First-principles data

GGA-PBE gives Li2SrTiSe4 (Fddd, #70) a magnetic moment of 0.00 Bohr magnetons per atom. a study of an altermagnet's splitting in HSE06 (with r2SCAN's k-mesh correction) predicts that NaScCl3 (Fddd) has a mean AM spin splitting at the HSE06 level of 0.117 eV. Experiment gives Sc5Ga3 (P63/mcm) a formation enthalpy of -475.2 kJ/mol (powder, 298 K, direct synthesis calorimetry). r²SCAN predicts that Sc5Ga3 (I4/mcm, #140) has a ΔH_f of -0.59 eV/atom. In experiments on MnP2O6 (C2/c), the volume is 12.59 Å³/atom (diffraction). GGA-PBE predicts that manganese(II) metaphosphate (MnP2O6) (C2, #5) has a cell volume per atom of 14.7 Å3/atom. rev-vdW-DF2 predicts that LuSCl (Pmmn) has a volumetric mass density of 5.30 g/cc and an energy relative to the most stable decomposition products of -9 meV per atom. r2SCAN+U predicts that CuNi2O3 (C2/m, #12) has a volumetric mass density of 6.70 g/cc and an energy relative to the most stable decomposition products of 31 meV per atom. r²SCAN gives NaFeS2 (I-42d) a volumetric mass density of 2.52 g/cc, an energy relative to the most stable decomposition products of 104 meV per atom and a cohesive energy E_c of 3.73 eV/atom. r²SCAN predicts that Li2MgPd2As2 (R-3m, #166) has a ΔH_f of -0.59 eV/atom. HSE predicts that H4POBr (P1, #1) has a computed bandgap energy of 4.50 eV. r2SCAN+rVV10 gives La2PoI2 (R-3m) a cell volume per atom of 39.7 Å3/atom. r2SCAN+rVV10 gives Ba2TaRhSe6 (P-3m1, #164) a cell volume per atom of 25.8 Å3/atom. HSE predicts that vaterite-type dysprosium orthoborate (C2/c, #15) (remark: 4f levels left out) has a computed bandgap energy of 7.30 eV. HSEsol predicts that BaMg5Sb4 (I-4m2, #119) has a cell volume per atom of 29.5 Å3/atom. r2SCAN+U predicts that CrNbVO6 (P42nm) has a computed min. direct gap of 1.02 eV. Experimentally, CsGdZnTe3 (Cmcm) has a volume of 35.98 Å³/atom (153 K, diffraction). GGA-PBE gives CsGdZnTe3 (Cmcm, #63) a cell volume per atom of 38.2 Å3/atom. r2SCAN+rVV10 predicts that Na2PdC2 (Fddd, #70) has a ΔH_f of 0.06 eV/atom. HSE predicts that barium tungsten oxide (BaWO4) (P4/nbm, #125) has a magnetic moment of 0.00 Bohr magnetons per atom. r2SCAN+U gives BaMnTc2O6 (P4_2mc, #105) a largest site-resolved magnetic moment of 4.30 Bohr magnetons, a magnetization of 0.00 T and an energy change from FM to the most stable non-FM ordering of -187.9 meV per magnetic atom. GGA-PBE gives ZrBeC (P6_3/mmc, #194) a volumetric mass density of 5.98 g/cc, an energy relative to the most stable decomposition products of 29 meV per atom, a cohesive energy E_c of 6.51 eV/atom and an electronic DOS g(E_F) of 0.11 per eV per atom. r²SCAN gives RbAgF2 (I4/mcm, #140) a ΔH_f of -2.00 eV/atom. r2SCAN+rVV10 gives Rb3K5Be8O12 (Pm, #6) a cell volume per atom of 14.7 Å3/atom. r²SCAN gives LiBe6 (P-6m2) a bulk modulus B of 99 GPa. r²SCAN gives CsInCl3 (Fm-3m) a ΔH_f of -1.73 eV/atom. r²SCAN predicts that KHg2InO4 (P-1) has a ΔH_f of -1.09 eV/atom. r²SCAN gives Na2LiNbO4 (Pc) a bulk modulus B of 50 GPa. GGA-PBEsol predicts that CsGaO2 (P212121) has a magnetic moment of 0.00 Bohr magnetons per atom. r²SCAN gives Ti3MoAl4 (I4/mmm, #139) a ΔH_f of -0.40 eV/atom. r²SCAN gives Cu3Nb2O8 (P-1) a magnetic moment of 0.00 Bohr magnetons per atom. GGA-PBE gives LiGdSi (P-62m) a ΔH_f of -0.59 eV/atom. In experiments on Ba3SiO5 (I4/mcm), the volume is 16.62 Å³/atom (diffraction). GGA-PBE gives Ba3SiO5 (I4/mcm) a cell volume per atom of 17.1 Å3/atom. GGA-PBE predicts that Cr3Mn3Ga2C2 (R-3m) has a cell volume per atom of 11.5 Å3/atom. r²SCAN predicts that BeCo2O4 (Fd-3m, #227) has a volumetric mass density of 5.62 g/cc, an energy relative to the most stable decomposition products of 11 meV per atom and a cohesive energy E_c of 5.30 eV/atom.